(11-20)-oriented rhombohedral Pb2SSe surface (R-3m, rhombohedral), film thickness 4.3 Å by DFT-PBE -> ionization potential (IP) 4.82 eV
BN (P-6m2), sheet, 3 layers by DFT (r2SCAN) -> ionization potential (IP) 6.01 eV
In2NP (Pmc21), (110) surface, 16.6 Å film by WC -> ionization potential (IP) 5.05 eV
orthorhombic Ta2O5 (tantalum pentoxide) (Cmmm, orthorhombic), (010) surface, film thickness 13.0 Å by PW91 -> ionization potential (IP) 5.65 eV
(11-20)-oriented hexagonal cesium magnesium chloride surface (P63/mmc, hexagonal), film thickness 14.9 Å by DFT-PBE -> ionization potential (IP) 6.79 eV
(100)-oriented tetragonal Li2BaGeS4 surface (I-42m, tetragonal), film thickness 10.0 Å by DFT (r2SCAN) -> ionization potential (IP) 6.36 eV
trigonal WSeTe (P-3m1, trigonal), 2D form, 4-layer-thick film by rSCAN -> ionization potential (IP) 4.30 eV
rhombohedral In2S3 (indium sulfide) (R-3m, rhombohedral), 2D form, layer number N = 1 by DFT (LDA) -> ionization potential (IP) 6.98 eV
rhombohedral ZnSiN2 (zinc silicon nitride) (R3m, rhombohedral), (11-20) surface, film thickness 4.6 Å by DFT-PBE -> ionization potential (IP) 5.55 eV
(11-20)-oriented trigonal Al2PAs surface (P3m1, trigonal), film thickness 5.9 Å by DFT-PBE -> ionization potential (IP) 5.68 eV
trigonal WSSe (P-3m1, trigonal), 2D form, 2-layer-thick film by PBE+D3(BJ) -> ionization potential (IP) 4.48 eV
orthorhombic HfSiO4 (hafnium silicate) (Cmmm, orthorhombic), (010) surface, film thickness 6.6 Å by rSCAN -> ionization potential (IP) 7.67 eV
(100)-oriented tetragonal NbTaMgO6 surface (P-421m, tetragonal), film thickness 9.5 Å by HSE06@PBE -> ionization potential (IP) 9.14 eV
orthorhombic Sb2Se3 (antimony selenide) (Pnma, orthorhombic), 2D form, 2-layer-thick film by r2SCAN+D4 -> ionization potential (IP) 5.13 eV [experiment: Sb2Se3 (orthorhombic, Pbnm setting, Pnma): ionisation energy = 5.13 eV ((100) face, XPS valence band edge and secondary electron cut-off)]
alpha-SnO (P4/nmm), sheet, 1 layer by optB88-vdW -> ionization potential (IP) 5.37 eV [experiment: SnO (P4/nmm): ionisation energy = 4.65 eV (film, p-type, measured in air, photoelectron spectroscopy in air)]
(110)-oriented tetragonal AlScN2 surface (P4/mmm, tetragonal), film thickness 4.3 Å by DFT (r2SCAN) -> ionization potential (IP) 3.59 eV